DFT results

compound & symmetry & case & method & remark & result & experiment \\
\hline
cubic In2Pb & Fm-3m & - & PET-MAD-S 1.6 (machine-learned potential) & - & C11 31.08 GPa; C12 38.26 GPa; C44 -7.31 GPa & - \\
Rb2WF4Cl2 & P4/mmm & - & PET-MAD-S 1.6 (machine-learned potential) & doubtful: it relaxed to a cell whose proportions differ from the given one's by over 8% & C11 87.47 GPa; C12 10.05 GPa; C13 11.50 GPa; C33 14.74 GPa; C44 9.55 GPa & - \\
Ag2O & Fm-3m & - & DFT (LDA) & - & C11 167.5 GPa; C12 101.8 GPa; C44 -5.37 GPa & - \\
tetragonal CuAgCl2 & P-4m2 & - & SevenNet-0+D3(BJ) (machine-learned potential) & - & C11 50.67 GPa; C12 33.08 GPa; C13 48.53 GPa; C33 66.23 GPa; C44 -2.09 GPa & - \\
rhombohedral ordered Mg0.5Hg0.5Se & R-3m & - & vdW-DF-cx & - & C11 92.24 GPa; C12 61.85 GPa; C13 51.82 GPa; C33 106.3 GPa; C44 -543.8 GPa & - \\
rhombohedral MnRu3 & R-3m & - & PET-OMat-S (machine-learned potential) & not the ground state & C11 311.9 GPa; C12 193.2 GPa; C13 112.2 GPa; C33 369.8 GPa; C44 1.63 GPa & - \\
cubic Au4AsF & P-43m & - & DFT-PBEsol & doubtful: the cell is unstable against strain in DFT & C11 57.68 GPa; C12 64.97 GPa; C44 -11.69 GPa & - \\
In & Im-3m & - & CHGNet 0.3.0 (machine-learned potential) & - & C11 32.12 GPa; C12 38.43 GPa; C44 2.22 GPa & - \\
body-centered cubic Pb & - & - & DFT-r2SCAN & doubtful: the cell is unstable against strain in DFT & C11 28.36 GPa; C12 52.15 GPa; C44 16.72 GPa & - \\
Ba2NbSnSe6 & P4/mmm & - & SevenNet-l3i5 (machine-learned potential) & - & C11 95.51 GPa; C12 27.07 GPa; C13 25.91 GPa; C33 82.21 GPa; C44 -3.33 GPa & - \\
rhombohedral TiMoCN & R3m & - & SevenNet-l3i5 (machine-learned potential) & - & C11 482.5 GPa; C12 379.6 GPa; C13 293.6 GPa; C33 545.0 GPa; C44 -58.07 GPa & - \\
Pt & - & - & GFN1-xTB (tight binding) & - & C11 198.0 GPa; C12 191.1 GPa; C44 -23.10 GPa & C11 = 348.7 GPa (single crystal, 300 K, inelastic X-ray scattering), C12 = 250.7 GPa (cubic, single crystal), C44 = 77 GPa (fcc) \\
tetragonal PdSi2 & I4/mcm & - & SevenNet-0 (machine-learned potential) & - & C11 178.4 GPa; C12 172.6 GPa; C13 67.44 GPa; C33 141.6 GPa; C44 -2.83 GPa & - \\
trigonal ordered Cs0.5Li1.5O & P-3m1 & - & SevenNet-l3i5 (machine-learned potential) & - & C11 17.26 GPa; C12 17.59 GPa; C13 8.78 GPa; C33 11.27 GPa; C44 4.79 GPa & - \\
trigonal Ga2O3 & P-3m1 & - & PET-OMat-S (machine-learned potential) & - & C11 205.8 GPa; C12 201.6 GPa; C13 21.00 GPa; C33 71.86 GPa; C44 11.14 GPa & - \\
cubic Fe2RuZn & Fm-3m & - & SevenNet-l3i5 (machine-learned potential) & - & C11 153.5 GPa; C12 178.3 GPa; C44 56.09 GPa & - \\
Au & - & - & DFT-PBE & doubtful & C11 155.6 GPa; C12 133.4 GPa; ν (Hill average) 0.435; longitudinal sound speed in the polycrystalline material 3.018 km/s & C11 = 192.5 GPa (single crystal), C12 = 157 GPa (fcc), Poisson's ratio = 0.42 (fcc), longitudinal speed of sound = 3280 m/s \\
trigonal PdPtSe2 & P-3m1 & - & SevenNet-0 (machine-learned potential) & - & C11 126.8 GPa; C12 133.2 GPa; C13 101.4 GPa; C33 171.8 GPa; C44 -0.62 GPa & - \\
rhombohedral InAlO3 & R3m & - & SevenNet-0+D3(BJ) (machine-learned potential) & - & C11 115.4 GPa; C12 185.6 GPa; C13 55.91 GPa; C33 60.49 GPa; C44 -17.77 GPa & - \\
NaSnO3 & P4mm & - & SevenNet-0 (machine-learned potential) & - & C11 80.91 GPa; C12 39.34 GPa; C13 34.08 GPa; C33 52.02 GPa; C44 -155.9 GPa & - \\
La2O3 & P-4m2 & on the lattice of Gd2O3 & DFT-PBEsol & - & C11 245.8 GPa; C12 130.3 GPa; C13 118.2 GPa; C33 224.5 GPa; C44 -8.66 GPa & - \\
cubic Sr2CaMoO6 & Fm-3m & on the lattice of Ba2CaMoO6 & DFT (LDA) & - & C11 238.6 GPa; C12 45.09 GPa; C44 -3.00 GPa & - \\
rhombohedral GaSb & R-3m & at 2 GPa & PET-OMAD-S (machine-learned potential) & - & C11 78.56 GPa; C12 62.53 GPa; C13 55.99 GPa; C33 72.55 GPa; C44 7.18 GPa & - \\
rhombohedral CuInSSe & R3m & - & PET-OMat-S (machine-learned potential) & - & C11 74.70 GPa; C12 93.05 GPa; C13 50.97 GPa; C33 120.1 GPa; C44 -2.42 GPa & - \\